Q: What does PET-OMAD-S (machine-learned potential) give for rutile germanium dioxide in P4$_{2}$/mnm, tetragonal (-1% isotropic strain within the (110) plane)?
A: The V/N is 9.3 Å^3/atom.
Measurements on unstrained GeO2 (P42/mnm) find a volume of 9.21 Å³/atom (diffraction).

Task: estimate the r2SCAN+SOC result for Pb$_{2}$GeSn in P3m1, trigonal (-1.6% isotropic strain within the (0001) plane).
Answer: calculated band gap 0.00 eV